Formula; Space group; System; observed; Functional; Remark; Result
ScGaN2; R-3m, No. 166; -; -; PET-OMAD-S+D3(BJ) (machine-learned potential); -; volume 10.1 Å³/atom
wurtzite gallium arsenide; P6_3mc, No. 186; -; GaAs (F-43m): volume 22.59 Å³/atom (diffraction); PET-OMat-S+D3(BJ) (machine-learned potential); -; volume 23.0 Å³/atom
CsO3Cl; Pmn2_1, No. 31; (100) plane strained biaxially by +3%; -; GGA-PBE; doubtful; hole mass (harmonic mean over directions) 7.369 m_e
cubic cesium lead bromide; -; +3.6% shear, axes [110] and [001]; -; PBE+D3; -; lowest optical phonon at the zone centre (negative if imaginary) 30.47 cm⁻¹
ZrSi2O; Cmmm, No. 65; -; -; LAK; -; density of states within about 0.2 eV of the Fermi level 0.287 states/eV per atom
FeNiO2; P4/mmm, No. 123; under biaxial strain of -2.25% in the (001) plane, other dimensions fixed; -; GGA-PBE; -; "density of states within about 0.2 eV of the Fermi level 0.948 states/eV per atom; mean Fermi velocity 1.386 10⁵ m/s; spin polarisation near the Fermi level -83.90 %; largest spin moment on one atom 3.684 μB"
tungsten phosphide; P-6m2, No. 187; -; -; GGA-PBEsol; without LO-TO splitting; top optical phonon 404 cm-1
Pr2Fe12Si7; P-6, No. 174; -; -; GGA-PBE; -; energy of formation -0.36 eV/atom
FeCo2Te4; C2/m, No. 12; at p = 2.5 GPa; -; MACE-MPA-0 (machine-learned potential); -; volume 19.4 Å³/atom
Mn2IrPd; P4/mmm, No. 123; -; -; r²SCAN; -; net moment 0.00 μB/atom
nickel selenide; P4_2/mmc, No. 131; uniaxially strained by +3% along [001]; -; PET-OMat-S (machine-learned potential); -; lowest optical phonon at the zone centre (negative if imaginary) 122.8 cm⁻¹
V2S3Se; P-6m2; P-6m2 order with 20% unlike pairs; -; PET-OMat-S (machine-learned potential); doubtful: it includes the strain energy of another functional's geometry; energy relative to the P3m1 order -0.938 meV/atom
CaCuO2; P4/mmm; -4.5% biaxial strain in the (100) plane; -; PBEsol+D3(BJ); doubtful; mean in-plane stress, positive in tension -15.52 GPa
Mo3C2Si; P6_3/mmc, No. 194; -; -; r²SCAN; -; volume 12.0 Å³/atom
La2TiCoO6; Fm-3m, No. 225; -; La2TiCoO6 (P21/c): ordered moment 2.88 μB (for Co, 1.5 K, neutron powder diffraction); PBEsol+U; -; "density of states within about 0.2 eV of the Fermi level 0.467 states/eV per atom; spin polarisation near the Fermi level -100 %; largest spin moment on one atom 2.701 μB"
CuAu-ordered InGaP2; -; -; -; PBEsol+D3(BJ); -; energy of formation -0.24 eV/atom